formula	symmetry	case	experiment	method	remark	result
cubic Cu7In	Fm-3m	-	-	r2SCAN-L	-	electronic DOS in a window of about ±0.2 eV centered on the Fermi energy 0.246 states/eV per atom
L10 iron platinum	-	-	ordered moment = 2.8 μB (for Fe, by neutron diffraction, on a bulk sample); FePt (face-centered tetragonal, P4/mmm): magnetic anisotropy constant = 7 MJ/m³	LDA	-	electronic DOS in a window of about ±0.2 eV centered on the Fermi energy 0.723 states/eV per atom; average vF 4.543 10⁵ m/s; spin polarisation in the vicinity of the Fermi level -15.74 %; max. atomic spin moment ms 2.663 μ_B; E_MCA (positive: easy axis, negative: easy plane) 1.719 meV atom⁻¹; MAE density (easy axis if positive) 21.21 MJ/m³
tetragonal La2MnPd3P4	P-4m2	-	-	PBEsol	not the ground state	electronic DOS in a window of about ±0.2 eV centered on the Fermi energy 0.486 states/eV per atom; spin polarisation in the vicinity of the Fermi level -33.92 %; Hill-averaged shear modulus GH 53.51 GPa; polycrystalline Young's modulus (Hill) 140.3 GPa; elastic stiffness coefficient c11 188.0 GPa; elastic stiffness coefficient c12 87.84 GPa
tetragonal Au4Ag4Si	I4/mmm	-	-	HSE06	doubtful: it relaxed to a cell whose proportions differ from the given one's by over 8%	electronic DOS in a window of about ±0.2 eV centered on the Fermi energy 0.213 states/eV per atom
tetragonal manganese(II) nitride	I4/mmm	-	ordered moment = 3.4 μB (for Mn, 11 K, neutron powder diffraction)	r2SCAN+SOC	not the ground state	electronic DOS in a window of about ±0.2 eV centered on the Fermi energy 0.565 states/eV per atom; max. atomic spin moment ms 3.127 μ_B; maximum absolute local orbital moment 0.010 μ_B
rhombohedral PtCo2CuAl4	R-3m	-	-	r2SCAN	-	electronic DOS in a window of about ±0.2 eV centered on the Fermi energy 0.286 states/eV per atom
monoclinic ordered Sb2S0.5Se2.5	C2/m	-3.6% equibiaxial strain in (001)	-	HSE06	-	electronic DOS in a window of about ±0.2 eV centered on the Fermi energy 0.130 states/eV per atom
rhombohedral SrY4Se5	R-3m	shear strain of +0.75% between the [0001] and [1-100] directions	-	MVS	-	electronic DOS in a window of about ±0.2 eV centered on the Fermi energy 0.369 states/eV per atom